DFT results

## Au2P2Se3S [Cm]
r2SCAN+D3(BJ) results
remark: doubtful: the cell and its end members may not have kept one structure
energy of mixing from AuPS2 and AuPSe2 in the Pm structure: 17.98 meV/atom

## InPS2Se2 [P1]
PET-MAD-S 1.6 (machine-learned potential) results
volume: 27.0 Å³/atom

## Sn2BaTl2Te4 [C2/m]
DFT (LDA) results
theoretical smallest direct gap: 0.774 eV

## Al2GaIn2As5 [I-4m2]
DFT-PBEsol results
mean electron effective mass: 0.04 m_e

## TiHfSi2S8 [I-4m2]
DFT (r2SCAN) results
remark: doubtful
mean electron effective mass: 1.91 m_e

## SnAg2GeBr6 [R3], uniaxially strained by -3% along [0001]
hybrid DFT (HSE06) results
remark: without LO-TO splitting
highest zone-center phonon frequency: 208 cm-1

## HfSc2MgN4 [P2/m]
DFT (r2SCAN) results
lowest optical phonon at the zone centre (negative if imaginary): 128.1 cm⁻¹

## Al4In2P3Sb3 [P3m1], biaxially strained by -1% in the (11-20) plane
DFT-PBEsol results
remark: without LO-TO splitting
highest zone-center phonon frequency: 438 cm-1

## Ta2ZrSiC2 [P6_3mc], in the unit cell of ZrTa2AlC2
r2SCAN-L results
density of states within about 0.4 eV of the Fermi level: 0.387 states/eV per atom

## CsCl-type CoSi [Pm-3m], biaxially strained by -2.25% in the (001) plane
PET-OMat-S (machine-learned potential) results
remark: without LO-TO splitting
highest zone-center phonon frequency: 282 cm-1
experimental value: unstrained CoSi (B20 cubic, P213): highest zone-centre phonon 423.4 cm⁻¹ (single crystal, 40 K, inelastic neutron scattering)

## Y2MgO4 [Fd-3m]
DFT (LDA) results
remark: doubtful: it includes the strain energy of another functional's geometry
formation energy: -3.55 eV/atom

## TiAs2O6Br2 [P-3]
HSE06+D3(BJ) results
bulk modulus: 57 GPa

## L12 Cu3Au [Pm-3m]
DFT (r2SCAN) results
formation energy: -0.05 eV/atom
experimental value: formation enthalpy -28.45 kJ/mol (quoted from Orr)

## La3Sc2P4As [Immm]
hybrid DFT (HSE06) results
density of states within about 0.4 eV of the Fermi level: 0.075 states/eV per atom
energy of mixing from La5P4As and Sc5P4As in the Immm structure: 127.6 meV/atom

## AsFCl2 [Cm], at a pressure of 3 GPa
DD-RSH-CAM results
theoretical band gap: 5.13 eV

## Pt2PdMnO6 [Cmmm]
DFT-PBEsol results
remark: not the ground state
bulk modulus: 213 GPa

## AlIn3Sb2Bi2 [Fmm2]
DFT-PBEsol results
transverse speed of sound in a polycrystal: 1.718 km/s
elastic Debye temperature: 175.3 K

## C2GeSi [P3m1]
OFR2 results
density of states within about 0.2 eV of the Fermi level: 0.196 states/eV per atom

## NiNb [P4/mmm], in the unit cell of NbPt
DFT (r2SCAN) results
density of states within about 0.2 eV of the Fermi level: 0.893 states/eV per atom
mean Fermi velocity: 4.496 10⁵ m/s
spin polarisation near the Fermi level: -5.79 %
largest spin moment on one atom: 0.311 μB

## Rh4Fe [I4/m]
hybrid DFT (HSE06) results
remark: not the ground state
net magnetic moment: 0.99 μB/atom

## SiO2 [P2_1/c], biaxially strained by -2.4% in the (001) plane
hybrid DFT (HSE06) results
theoretical band gap: 7.64 eV
experimental value: unstrained SiO2 (hexagonal, P3121): band gap 8.9 eV (direct)

## Mn5Si [R32]
TM results
remark: doubtful
formation energy: -0.15 eV/atom

## Sn2Cd2SSe2Te [Pmm2]
r2SCAN+SOC results
density of states within about 0.2 eV of the Fermi level: 0.183 states/eV per atom

## MoTiC [Pmn2_1]
r2SCAN+SOC results
volume: 12.5 Å³/atom

## Zn3HgSe4 [P3m1]
DD-RSH-CAM results
theoretical smallest direct gap: 1.588 eV

## AlSiP [R3m]
PET-OMAD-S (machine-learned potential) results
remark: without LO-TO splitting
highest zone-center phonon frequency: 483 cm-1

## CuMoHf2 [Fm-3m]
SCAN results
formation energy: -0.16 eV/atom

## Ag2La2O5 [C2/m], at a pressure of 8 GPa
DFT (r2SCAN) results
remark: without LO-TO splitting
highest zone-center phonon frequency: 572 cm-1

## HfTi [P4/mmm]
r2SCAN-L results
volume: 19.7 Å³/atom

## AuCaSr2 [Amm2]
hybrid DFT (HSE06) results
density of states within about 0.2 eV of the Fermi level: 0.595 states/eV per atom
mean Fermi velocity: 4.079 10⁵ m/s

## SnTi3 [I4/mmm]
HISS results
density of states within about 0.2 eV of the Fermi level: 0.690 states/eV per atom
mean Fermi velocity: 3.193 10⁵ m/s

## Al4GaN5 [Immm], at a pressure of 6 GPa
hybrid DFT (HSE06) results
theoretical smallest direct gap: 5.042 eV